Simulation summary

Formula & Symmetry & Theory & Remark & Highest phonon wavenumber at q = 0 (without LO–TO splitting) [cm⁻¹] & experimental value \\
\hline
Pt5PdGe2Si & Amm2 & GGA-PBEsol & without LO-TO splitting & 344 & - \\
AgCu3Al3 & R3m & GGA-PBEsol & without LO-TO splitting & 312 & - \\
zinc metavanadate & Amm2, no. 38 & MACE-MPA-0 (machine-learned potential) & without LO-TO splitting & 1020 & ZnV2O6 (C2/m): highest zone-centre phonon 914 cm⁻¹ (powder, Raman) \\
CrMn2GeN & I4/mcm, no. 140 & GGA-PBEsol & doubtful; without LO-TO splitting & 678 & - \\